Computed values

compound & symmetry & case & observed & functional & remark & result \\
\hline
Nb3Sb2Te5 & I-43m, cubic & - & - & r2SCAN+rVV10 & - & net magnetic moment 0.00 μB per atom \\
Ag2CdIn2S5 (silver cadmium indium sulfide) & I-42d, tetragonal & - & - & r2SCAN meta-GGA & - & density 4.82 g/cm³; energy above competing phases 2 meV/atom; cohesive energy 3.26 eV/atom \\
CdBeTe2 & I-42d & - & - & r2SCAN+rVV10 & - & density 5.63 g/cm³; energy above competing phases 18 meV/atom; cohesive energy 3.03 eV/atom \\
spinel Y2CdSe4 & - & - & - & HSE06 hybrid DFT & - & calculated least direct gap 1.49 eV; calculated band gap with spin-orbit coupling 1.34 eV \\
Ag2AlBS4 & I-4 & - & - & DD-RSH-CAM with spin-orbit coupling & - & calculated band gap 3.70 eV \\
Mn-Ni-Ga compound MnNi3Ga & Immm, orthorhombic & - & - & r2SCAN meta-GGA & - & formation energy -0.32 eV per atom \\
NiAs-type AuSn & - & - & formation enthalpy -30.5 kJ/mol (at 273 K, by metal solution calorimetry) & r2SCAN+rVV10 & - & formation energy -0.14 eV per atom \\
Zr3GeO8 & I-42m, tetragonal & - & - & DD-RSH-CAM with spin-orbit coupling & - & calculated band gap 6.74 eV \\
Na3GdI6 (sodium gadolinium iodide) & C2, monoclinic & - & - & r2SCAN+rVV10 & - & density 4.35 g/cm³; energy above competing phases 8 meV/atom; cohesive energy 3.15 eV/atom \\
InGeSe & R-3m & neutral In vacancy & - & r2SCAN+rVV10 & - & change of the net moment by a vacancy 0.00 μB \\
Hf-Cu-Ga compound Hf2Cu2Ga3 & Cmmm, orthorhombic & - & - & r2SCAN meta-GGA & - & volume 15.8 Å³ per atom \\
K4HfSe4 & P42/nmc & - & - & r2SCAN+rVV10 & - & formation energy -1.50 eV per atom \\
Nb27N (niobium nitride) & I4/mmm, tetragonal & spin polarisation off & - & r2SCAN meta-GGA & - & density 8.49 g/cm³; cohesive energy 6.48 eV/atom; states at Fermi level 1.128 per eV per atom \\
Hf3CdC2 (hafnium cadmium carbide) & P6_3/mmc, hexagonal & - & - & r2SCAN meta-GGA & - & calculated band gap 0.00 eV \\
ordered RbK0.125Na1.875SbSe4 & I-4, tetragonal & - & - & HSEsol & - & formation energy -0.88 eV per atom \\
Tb4As3Se & I4/mmm, tetragonal & - & - & r2SCAN+rVV10 & - & elongation of the equilibrium shape 1.04; flatness of the equilibrium shape 1; mean surface energy of the equilibrium shape 0.89 J/m²; formation energy of a 5 nm particle -1.761 eV per atom; sphericity of the equilibrium shape 0.81; share of the equilibrium shape on {001} 32.5 % \\
Nb2GaC MAX phase & P6_3/mmc, hexagonal & - & - & r2SCAN meta-GGA & - & formation energy -0.60 eV per atom \\
Ba3Si4P6 & P2_1/m, monoclinic & - & volume 23.99 Å³/atom (diffraction) & HSE06 hybrid DFT & - & volume 24.2 Å³ per atom \\
Pb3SnTe4 (lead tin telluride) & Pm-3m, cubic & (100) surface plane, atoms: as cut & - & r2SCAN+rVV10 & - & semilocal ionisation energy 3.96 eV; semilocal electron affinity 3.76 eV \\
CsDyZnTe3 (cesium dysprosium zinc telluride) & Cmcm, orthorhombic & - & band gap 2.12 eV (approximate value), band gap 2.12 eV (orthorhombic, approximate) & HSE06 hybrid DFT & 4f levels left out & calculated least direct gap 2.09 eV; calculated band gap with spin-orbit coupling 1.83 eV \\
Nd-Co-Ga compound NdCoGa & Pnma, orthorhombic & interstitial H & - & r2SCAN meta-GGA & 4f moments left out & binding energy of one added H atom 0.19 eV; volume that one added H atom takes up 1.8 Å³; change of the cell's net moment with one H atom added 0.20 μB \\
BaCuAgBiSb & P4/nmm, tetragonal & - & - & r2SCAN+rVV10 & - & formation energy -0.51 eV per atom \\
Zr-Ta-Ga compound Zr3Ta2Ga3 & P6_3/mcm, hexagonal & (0001) surface plane & - & r2SCAN meta-GGA & - & work function 3.59 eV \\
Hg16Cd15PdO16Se16 & P1 & - & - & HSE06 hybrid DFT & - & calculated band gap 0.29 eV \\
Ca-Zn compound CaZn12 & I4/mmm, tetragonal & - & - & r2SCAN meta-GGA & - & bulk modulus 82 GPa \\
LiBa2ReN4 (lithium barium rhenium nitride) & P2_1/m, monoclinic & - & - & r2SCAN meta-GGA & - & electronic permittivity by r2SCAN 4.94 \\
alpha-TeO2 & P41212 & Y on Te's site & - & r2SCAN, against HSE06's band edges & - & defect's donor level, below the conduction-band bottom 3.28 eV; defect's acceptor level, above the valence-band top 0.88 eV; defect's deepest level, from the nearer band edge 0.88 eV; peak of the defect's emission 2.47 eV; defect's classical barrier to capture 1.71 eV \\
Ag2HgGeTe3S & P1, triclinic & - & - & HSE06 with spin-orbit coupling & - & calculated band gap 0.92 eV \\
ordered Rb0.75Na0.25Pb & Cmcm, orthorhombic & - & - & r2SCAN meta-GGA & - & formation energy -0.35 eV per atom \\
Ba2CaSi4B2O14 & I-42m & - & volume 13.43 Å³/atom (diffraction) & PBE0 & - & volume 13.4 Å³ per atom \\
K2CuP4O12 & Cc, monoclinic & - & - & r2SCAN meta-GGA & - & shear modulus 23 GPa; Young's modulus 58 GPa \\
V3C2 (vanadium carbide) & Cmcm, orthorhombic & interstitial Ne & - & r2SCAN meta-GGA & - & change of the cell's net moment with one Ne atom added 0.00 μB \\